First-principles data

Task: estimate the PBEsol result for MnFeNi<sub>2</sub> in #47 (under +2.4% shear between [010] and [001]) (remark: not the ground state).
Answer: theoretical band gap 0.0 eV

Task: estimate the PBEsol result for Mg3Zn3S5Se in P3m1.
Answer: m<sub>h</sub>* (harmonic average over directions) 0.424 m_0

Q: What does Buckingham (force field) give for anatase TiO2 in I41/amd (-2.25% uniaxial strain along [001], other dimensions held) (remark: without LO-TO splitting)?
A: The highest phonon wavenumber at q = 0 (without LO–TO splitting) is 839 1/cm.
In experiments on unstrained TiO2 (anatase, I41/amd), the highest zone-centre phonon is 639 cm⁻¹ (powder, Raman).

Task: estimate the PBEsol result for ordered Ta<sub>0.5</sub>Nb<sub>0.5</sub>N in #25 (remark: without LO-TO splitting).
Answer: highest phonon wavenumber at q = 0 (without LO–TO splitting) 588 1/cm

Q: What does PET-MAD-S 1.6 (machine-learned potential) give for GeBiSbS<sub>4</sub> in #119?
A: The formation energy is -0.2 eV atom⁻¹.

Q: What does PBE+U give for K<sub>2</sub>NaMnF<sub>6</sub> in #139?
A: The cell volume per atom is 15 Å3/atom.

Q: What does r2SCAN+D3(BJ) give for ordered GaSe<sub>0.625</sub>S<sub>0.375</sub> in #156 (-0.5% biaxial strain parallel to (0001))?
A: The strain energy is 0.489 meV atom⁻¹ and the direction-averaged in-plane stress σ<sub>ip</sub> (positive for tension) is -0.679 GPa.

Q: What does PBEsol give for wolframite-type ScTaO<sub>4</sub> (+1.6% biaxial strain parallel to (100))?
A: The strain energy is 3.692 meV atom⁻¹ and the direction-averaged in-plane stress σ<sub>ip</sub> (positive for tension) is 3.491 GPa.

Task: estimate the HSE03 result for cubic CaTiO<sub>3</sub> in #221.
Answer: theoretical band gap 3.1 eV
Measurements on CaTiO3 (orthorhombic, Pnma) find a band gap of 3.6 eV.

Q: What does PBEsol give for CoO in #36?
A: The maximum atom-resolved spin moment is 1.946 Bohr magnetons.
Experiment gives CoO (NaCl type, Fm-3m) an ordered moment of 3.8 μB (for Co, extrapolated to 0 K).

Q: What does SevenNet-0 (machine-learned potential) give for Sn<sub>6</sub>O in #162?
A: The elastic stiffness constant C<sub>44</sub> is 11.00 GPa.

Q: What does MACE-MPA-0 (machine-learned potential) give for MnCo3PtNi3 in P-4m2?
A: The elastic stiffness constant C<sub>44</sub> is 134.9 GPa, the Poisson's ratio ν<sub>H</sub> in the Hill approximation is 0.268, the isotropic aggregate V<sub>P</sub> is 5.493 km s⁻¹, the transverse elastic wave velocity in the polycrystal is 3.094 km s⁻¹ and the Debye temperature derived from elastic moduli is 450.1 K.